We ran r2SCAN+rVV10 on zinc orthogermanate in R3̄ and found that its DOS effective mass of electrons mde is 0.30 mₑ, its hole DOS mass is 8.89 mₑ, its minimum energy separation to the next conduction band for states near the CBM is 2.71 eV, its effective electron mass mn* in the direction of lowest mass is 0.29 mₑ, its electron effective mass in the heaviest direction is 0.31 mₑ and its absolute CBM offset between spin channels is 0.00 eV.

We ran HSEsol on Al2 Ge1 Mg1 N4 in Cmmm and found that its ΔHf is -0.96 eV per atom.

When the (001) As5 Ga4 In1 surface in P2₁ is calculated with r2SCAN+rVV10, the surface energy γ is 0.73 J/m2.

We ran r2SCAN on the (103) surface of Co3B in I4/mcm and found that its workfunction is 4.62 eV.

When a dilute solid solution of copper in Co4 Fe3 Zn1 in I4₁/amd is calculated with r2SCAN, the enthalpy of dissolution per Cu atom is 0.37 eV, the solution enthalpy ΔH_sol of Cu at the solid solubility limit is 0.52 eV, the V(cell with one Cu solute) − V(pristine cell) is 2.3 Å³ and the heat of solution at saturation minus that from the element is 0.15 eV.

We ran r2SCAN on Ca5 Si3 in P6₃/mcm and found that its ΔHf is -0.44 eV per atom. In the lab, Ca5 Si3 (I4/mcm) shows a formation enthalpy of -442 kJ/mol (give or take 0.036, at 298 K, from vapour pressures by Knudsen effusion).

When Sb1 Sn2 Y3 Zr2 in I4/mmm is calculated with r2SCAN, the ΔHf is -0.86 eV per atom.

We ran r2SCAN on Au2 Ba4 Hf1 O8 Sc2 in I4/mmm and found that its volume is 17.5 Å³ per atom.

We ran r2SCAN on Rb2InGaF6 in Fm-3m and found that its magnetization M is 0.00 μB per atom.

We ran HSE06 on Mg2 N4 Sb1 Sc1 in C2/c and found that its theoretical minimum direct energy gap is 3.37 eV and its theoretical SOC-corrected band gap is 3.37 eV.

When Na5 O4 Tl1 in Pbca is calculated with DD-r2SCANH with spin-orbit coupling, the offset of the lowest direct gap above the band gap computed with DD-r²SCANH is 0.00 eV.

When BeSnP2 in P-4m2 is calculated with r2SCAN+rVV10, the volume is 19.9 Å³ per atom.

We ran r2SCAN on Mg5 Rh3 Zr2 in P4/mmm and found that its ΔHf is -0.49 eV per atom.

We ran r2SCAN+rVV10 on the (001) surface of Cs5RbPtTe2 in Pm and found that its surface energy γ is 0.27 J/m2.

We ran r2SCAN, against HSE06's band edges on N on O's site in Ba4Al6O12Te in I-43m and found that its dopant acceptor level above the VBM is 1.18 eV and its distance of the deepest charge transition level from the closer band edge is 1.18 eV.

We ran the Bethe-Salpeter equation (on r2SCAN's bands) on normal spinel Mg2SnO4 in Fd-3m (gap: HSE06) and found that its lowest singlet exciton binding energy from the Bethe–Salpeter equation is 0.357 eV, its energy of the first bright exciton relative to the lowest singlet exciton is 0.000 meV, its energy spacing from the lowest singlet exciton (S1) to the first nondark one is 0.000 meV, its total oscillator strength of the lowest bright exciton is 1.74 per nm³ and its lowest bright exciton oscillator strength for optimally polarised light is 1.7 per nm³.